Simulation summary

Experimentally, undoped Mg2PN3 (Cmc21) has a band gap of 5.0 eV (powder, diffuse reflectance).
Task: estimate the PBEsol result for a Se_P center in wurtzite-derived Mg2PN3 (substitution level 1/6).
Answer: calculated max. energy gap near EF 1.491 eV and calculated HOMO-LUMO energy gap ΔEHL 0.286 eV

Experimentally, LaGaO3 (Pnma) has a band gap of 4.4 eV.
Task: estimate the LAK result for orthorhombic LaGaO3 (Pnma).
Answer: calculated max. energy gap near EF 4.779 eV and calculated HOMO-LUMO energy gap ΔEHL 4.779 eV